Computed values

Q: What does HSE06 give for AgCuSc2Se4 (I-4) (at 4 GPa)?
A: The average volume per atom is 24.5 Å^3/atom.

Task: estimate the PBEsol result for NaCl-type SnSe.
Answer: average volume per atom 26.3 Å^3/atom
As measured, SnSe (Fm-3m) has a volume of 27.27 Å³/atom (diffraction).

Q: What does r2SCAN give for rhombohedral HgPbO3 (R3c)?
A: The average volume per atom is 14.1 Å^3/atom.

Q: What does BEEF-vdW give for monoclinic ordered Cs0.5Rb2.5AuBr2 (C2/m) (-1.5% (001) biaxial strain)?
A: The average volume per atom is 46.3 Å^3/atom.

Q: What does optB88-vdW give for Cu2ZnSnS4 (I-42m)?
A: The average volume per atom is 20.8 Å^3/atom.
As measured, Cu2ZnSnS4 (I-4) has a volume of 20.02 Å³/atom (293 K, diffraction).

Q: What does HSE06+D3(BJ) give for trigonal Zr3S5Te (P3m1) (under an applied pressure of 6 GPa)?
A: The average volume per atom is 20.2 Å^3/atom.

Task: estimate the r2SCAN+rVV10 result for SrNbNO2 (I4cm) (+0.5% uniaxial strain along [110]).
Answer: average volume per atom 13.3 Å^3/atom

Q: What does GAM give for V2Sn (I4/mmm) (+1% biaxial strain in the (100) plane)?
A: The average volume per atom is 16.0 Å^3/atom.

Q: What does PET-OMAD-S+D3(BJ) (machine-learned potential) give for LiLuC (F-43m)?
A: The average volume per atom is 13.1 Å^3/atom.

Task: estimate the rVV10 result for rhombohedral TiAs2S6 (R3).
Answer: average volume per atom 24.4 Å^3/atom

Q: What does PET-MAD-S 1.6 (machine-learned potential) give for Ag2ZnI4 (P-42m)?
A: The average volume per atom is 36.4 Å^3/atom.

Q: What does AM05 give for MoRu5Si4 (P4/mmm)?
A: The average volume per atom is 12.6 Å^3/atom.

Q: What does PBEsol give for orthorhombic AgAl (Pmma)?
A: The average volume per atom is 16.1 Å^3/atom.
Experimentally, AgAl (R-3m) has a volume of 17.18 Å³/atom (diffraction).

Task: estimate the SevenNet-l3i5 (machine-learned potential) result for cubic TaNi3 (Pm-3m).
Answer: average volume per atom 12.4 Å^3/atom
Experimentally, TaNi3 (Pmmn) has a volume of 12.34 Å³/atom (diffraction).

Q: What does optB88-vdW give for trigonal ordered Mg0.25Hg0.5Zn0.25Te (P3m1)?
A: The average volume per atom is 34.5 Å^3/atom.

Task: estimate the SevenNet-0 (machine-learned potential) result for CaZn3O4 (Amm2).
Answer: average volume per atom 14.2 Å^3/atom

Q: What does r2SCAN give for tetragonal Ba2RuAgC (P4/mmm)?
A: The average volume per atom is 26.7 Å^3/atom.

Q: What does rev-vdW-DF2 give for Pt2Si (I4/mmm) (+2% uniaxial strain along [001])?
A: The average volume per atom is 15.8 Å^3/atom.
Measurements on unstrained Pt2Si (I4/mmm) find a volume of 15.49 Å³/atom (diffraction).

Task: estimate the HSE06+D3(BJ) result for In3GaSe2S2 (R3m) (at 1.5 GPa).
Answer: average volume per atom 24.5 Å^3/atom

Q: What does GFN1-xTB (tight binding) give for BN (F-43m) (-0.5% biaxial strain in the (111) plane)?
A: The average volume per atom is 5.8 Å^3/atom.
As measured, unstrained BN (F-43m) has a volume of 5.91 Å³/atom (diffraction).

Q: What does PBEsol give for ilmenite-type ZnSnO3?
A: The average volume per atom is 11.4 Å^3/atom.

Q: What does PBEsol give for orthorhombic Mg2CdSc6Ga3 (Cmmm)?
A: The average volume per atom is 19.9 Å^3/atom.

Q: What does r2SCAN give for rhombohedral CaIn2PbBr6 (R3) (ε_[0001] = -3%, uniaxial)?
A: The average volume per atom is 36.5 Å^3/atom.

Task: estimate the TM result for Hf4O (Pm-3m).
Answer: average volume per atom 17.8 Å^3/atom

Q: What does r2SCAN give for tetragonal Y3PtNi2 (P4/mmm)?
A: The average volume per atom is 19.8 Å^3/atom.

Q: What does r2SCAN+rVV10 give for cubic spinel Zn2GeO4 (Fd-3m)?
A: The average volume per atom is 10.2 Å^3/atom.
Measurements on Zn2GeO4 (R-3) find a volume of 13.41 Å³/atom (diffraction).

Q: What does MACE-MPA-0 (machine-learned potential) give for cubic LiIr2 (Fd-3m)?
A: The average volume per atom is 16.0 Å^3/atom.

Q: What does BEEF-vdW give for Ga2AlAs3 (I-4m2) (at 1.5 GPa)?
A: The average volume per atom is 23.4 Å^3/atom.

Task: estimate the LDA result for FeGa (P6/mmm).
Answer: average volume per atom 13.7 Å^3/atom
In the lab, FeGa (R-3m) shows a volume of 13.33 Å³/atom (diffraction).

Q: What does r2SCAN give for orthorhombic V2MoAl (Ama2)?
A: The average volume per atom is 14.2 Å^3/atom.

Task: estimate the PBEsol result for BeCu2GeSe4 (I-4).
Answer: average volume per atom 19.9 Å^3/atom

Task: estimate the SevenNet-l3i5 (machine-learned potential) result for rhombohedral ordered Cd0.2Zn0.8Se0.8Te0.2 (R3m).
Answer: average volume per atom 25.9 Å^3/atom